Simulation summary

monoclinic magnesium metasilicate (MgSiO3) [Cc, monoclinic] by r²SCAN => calculated VBM–CBM gap 5.16 eV [lab value: MgSiO3 (enstatite, Pbca): band gap 8.8 eV (300 K, normal-incidence specular reflectance)]
orthorhombic Be2CON2 [Pmc21, orthorhombic] by HSE06 => calculated VBM–CBM gap 1.53 eV
Cu5Al3F24 [P2/m] by r2SCAN+U => calculated VBM–CBM gap 1.87 eV
monoclinic Cs5AgS2 [P21/c, monoclinic] by HSE06 => calculated VBM–CBM gap 2.22 eV
orthorhombic Mg2(BO3)(OH) [Pnma, orthorhombic] by r2SCAN+rVV10 => calculated VBM–CBM gap 5.30 eV
rhombohedral TiNi3 [R-3m, rhombohedral] by r²SCAN => calculated VBM–CBM gap 0.00 eV
MgSiO2(CO3) [P1] by r2SCAN+rVV10 => calculated VBM–CBM gap 4.45 eV
tetragonal Sc2FeRh4AlB2 [P4/mmm, tetragonal] by r²SCAN => calculated VBM–CBM gap 0.00 eV
Ruddlesden-Popper Ba2SnO4 [I4/mmm] by HSE06 => calculated VBM–CBM gap 4.37 eV
Na2TeO3 [P21/c] by HSE06 => calculated VBM–CBM gap 4.54 eV
NiAs-type manganese(II) selenide by HSE06 => calculated VBM–CBM gap 2.11 eV [lab value: MnSe (NaCl type, Fm-3m): band gap 2.5 eV]
half-Heusler ScNiSb by HSE06 => calculated VBM–CBM gap 0.39 eV [lab value: band gap 0.38 eV (Arrhenius fit of resistivity)]